Computed values

r2SCAN+rVV10 run on rhombohedral Sb₃AsN₁₂ (No. 160) finished: calculated minimum direct energy gap = 0.627 eV
HSE run on NaLiRaSnSe4 (I-4), -1.6% biaxial strain in the (001) plane finished: calculated minimum direct energy gap = 3.032 eV, median photon energy of the optical transitions = 6.490 eV, strain energy = 3.007 meV atom⁻¹, average in-plane normal stress (+ tensile, − compressive) = -1.013 GPa
evGW@r2SCAN run on rhombohedral ordered Mg₀.₅Zn₀.₅Se (No. 160) finished: calculated minimum direct energy gap = 3.489 eV
HSE run on Sr2ZrO2Se2 (I4/mmm) finished: calculated minimum direct energy gap = 2.854 eV, median photon energy of the optical transitions = 7.300 eV
HSE run on Ge2Te5 (C2/m) finished: calculated minimum direct energy gap = 0.330 eV
revTPSS run on Sr3Ta2O8 (R-3m), +1% uniaxial strain along [1-100] finished: calculated minimum direct energy gap = 4.274 eV
GW (G0W0@r2SCAN) run on monoclinic GaSbO₄ (gallium antimonate) (No. 12), [010], [001] shear strain component = +1.5% finished: calculated minimum direct energy gap = 3.922 eV
DFT-LDA run on cubic NaBaHfNbO₆ (No. 216) finished: calculated minimum direct energy gap = 2.423 eV
GW (G0W0@PBEsol) run on cubic BaTiO3 (Pm-3m), at 12 GPa finished: calculated minimum direct energy gap = 3.387 eV; vs expt.: BaTiO3 (Pm-3m) at ambient pressure: band gap 3.41 eV (thermal gap from high-temperature equilibrium conductivity (above 600 C), conductivity minimum vs PO2)
HSE12 run on trigonal ordered ZrSnS₂.₅Se₁.₅ (No. 156), pressure: 2 GPa finished: calculated minimum direct energy gap = 2.256 eV
HSE run on tetragonal copper cadmium gallium sulfide (CuCd₂GaS₄) (No. 121), -1% axial strain in the [001] direction finished: calculated minimum direct energy gap = 1.940 eV, hole effective mass (harmonic mean over directions) = 0.779 m₀, strain energy = 0.327 meV atom⁻¹, tension-positive uniaxial stress = -0.466 GPa
MS1 run on cubic magnesium titanium oxide (Mg₆TiO₈) (No. 225), +2% axial strain in the [001] direction finished: calculated minimum direct energy gap = 4.383 eV
M06-2X run on PbCdSTe (R3m) finished: calculated minimum direct energy gap = 3.502 eV
HSE run on rhombohedral Cd₂Zn₅S₄Se₃ (No. 160) finished: calculated minimum direct energy gap = 1.861 eV
HSEsol run on Rb2SrCdP2 (P-4m2) finished: calculated minimum direct energy gap = 1.428 eV
r²SCAN run on orthorhombic barium strontium tin oxide (BaSrSnO₄) (No. 36) finished: calculated minimum direct energy gap = 3.487 eV
HISS run on monoclinic C₁₄H₁₈Ag₂Cl₄N₂ (No. 12), +3% (001) biaxial strain, out-of-plane dimension fixed finished: calculated minimum direct energy gap = 2.031 eV, hole effective mass (harmonic mean over directions) = 4.061 m₀
SCAN0 run on BaS (P63/mmc) finished: calculated minimum direct energy gap = 4.023 eV; vs expt.: BaS (phase not stated): smallest direct gap 3.94 eV (2 K, at X)
GGA-PBEsol run on orthorhombic CS₂ (carbon bisulfide) (No. 62) finished: calculated minimum direct energy gap = 2.981 eV
r2SCAN+SOC run on KYS2 (R-3m), on the lattice of KLaS2 finished: calculated minimum direct energy gap = 3.407 eV
HSE12s run on monoclinic B₆As₅Sb (No. 8), +2% (001) biaxial strain, out-of-plane dimension fixed finished: calculated minimum direct energy gap = 1.647 eV
RS-DDH run on NaNbO3 (P4mm), +5.4% shear strain between [001] and [110] finished: calculated minimum direct energy gap = 4.800 eV; vs expt.: unstrained NaNbO3 (Pbcm): smallest direct gap 4.45 eV (295 K, spectroscopic ellipsometry)
HSE run on trigonal thallium platinum bismuth oxide (TlPtBiO₆) (No. 149), biaxially strained by +1.6% in the (101̄0) plane (remark: doubtful) finished: calculated minimum direct energy gap = 1.081 eV
HSE06+D3(BJ) run on rhombohedral AuNCO (No. 148) finished: calculated minimum direct energy gap = 3.000 eV